First-principles data

SnPtS₂Se₂ in P3m1
functional: hybrid DFT (HSE06)
calculated largest energy gap near the Fermi level: 0.499 eV
calculated E_gap (HOMO-LUMO): 0.499 eV

Tl2NiSnTe4 in I-42m, (100) surface, 12.5 Å film
functional: DFT (PBEsol)
calculated electronic band gap: 0.00 eV

GaAlSb2 in Pmc21, (010) surface, 7.5 Å film
functional: DFT (r2SCAN)
ionization potential: 4.93 eV

ordered Hf₀.₂₅Zr₀.₂₅Ti₀.₅Se₂ in Pmm2, titanium-site indium (site 1 of 2), substituted fraction x = 1/4
functional: revPBE
remark: doubtful: it includes the strain energy of another functional's geometry
substitutional energy: 2.32 eV

C in Fmmm, sheet, 5 layers
functional: r2SCAN+rVV10
electron work function: 4.30 eV
experimental value: C (graphene, P63/mmc): work function = 4.5 eV (monolayer, UPS)

(0001) Mo₃InTe₃ surface in P6₃/m, 6.8 Å thick film
functional: DFT (LDA)
remark: doubtful: it includes the strain energy of another functional's geometry
surface energy per unit area: 1.02 J/m^2

(112̄0) ordered Ga₀.₅Al₀.₅P₀.₅Sb₀.₅ surface in R3m, 4.1 Å thick film
functional: DFT (PBE)
ionization potential: 4.72 eV

TaMo in Cmmm, (010) surface, 13.8 Å film
functional: DFT (LDA)
electronic density of states near the Fermi level (within about 0.2 eV): 0.762 states/eV per atom

(100) Ni₂MnGa surface in I4/mmm, 3.7 Å thick film
functional: MACE-MPA-0 (machine-learned potential)
surface energy per unit area: 1.65 J/m^2

MoFeP in Pnma
functional: PET-OMat-S (machine-learned potential)
mean atomic volume: 12.1 Å3/atom

Ag₆SiSb in Pmm2
functional: DFT (PBEsol)
calculated electronic band gap: 0.00 eV

(100) In₃As₂Sb surface in I4̄m2, 4.4 Å thick film
functional: DFT (PBEsol)
ionization potential: 4.85 eV

SnGeSi4O12 in C2
functional: SevenNet-0 (machine-learned potential)
Hill shear modulus: 29.22 GPa
Young's modulus (Voigt–Reuss–Hill average): 66.66 GPa
maximum phonon frequency at Γ (simulation cell): 1084 cm^-1
ΔH_mix relative to GeSi₂O₆ (C2) and SnSi₂O₆ (C2): 4.042 meV per atom
Poisson's ratio (Voigt–Reuss–Hill average): 0.141
vL (polycrystal): 4.678 km/s

MoSeTe in Pmma
functional: DFT (LDA)
calculated electronic band gap: 0.56 eV

ordered WS₁.₅Se₀.₅ in Pm
functional: rev-vdW-DF2
mean interlayer distance: 6.303 angstrom

ordered Mg₀.₅Zn₀.₅SiN₂ in Pc
functional: DFT (PBEsol)
calculated electronic band gap: 3.30 eV

ordered In₀.₂₅Ga₀.₇₅Te₀.₅Se₀.₅ in P3m1, neutral indium-on-tellurium antisite (next to 3 Ga), vs. pure elements, 32 atoms/cell
functional: PET-OMat-S+D3(BJ) (machine-learned potential)
E_f: 2.03 eV

(0001) D019 Mg₀.₂₅Cd₀.₇₅ surface, 7.5 Å thick film
functional: DFT (PBEsol)
average nearest-neighbor distance ⟨dNN⟩: 3.061 angstrom
distance between the top and bottom atomic planes of the slab: 5.277 angstrom
minimum interatomic distance: 3.054 angstrom

(010) TiPdSi₂ surface in Pmc2₁, 4.8 Å thick film
functional: DFT (PBEsol)
average nearest-neighbor distance ⟨dNN⟩: 2.412 angstrom
distance between the top and bottom atomic planes of the slab: 3.964 angstrom
minimum interatomic distance: 2.351 angstrom

CoIr₂Si₆ in Immm
functional: DFT (r2SCAN)
calculated electronic band gap: 0.00 eV

Ge2Si in Pmn21
functional: TPSS
calculated electronic band gap: 0.53 eV

(111) fluorite-type iron disilicide surface, 15.6 Å thick film
functional: DFT (PBE)
surface energy per unit area: 1.35 J/m^2

(010) Ba₂SrSi₆ surface in C2/m, 8.0 Å thick film
functional: DFT (LDA)
remark: doubtful: it includes the strain energy of another functional's geometry
surface energy per unit area: 0.79 J/m^2

(010) PtNiGeSi surface in Pmc2₁, 5.9 Å thick film
functional: DFT (PBEsol)
electronic density of states near the Fermi level (within about 0.2 eV): 0.623 states/eV per atom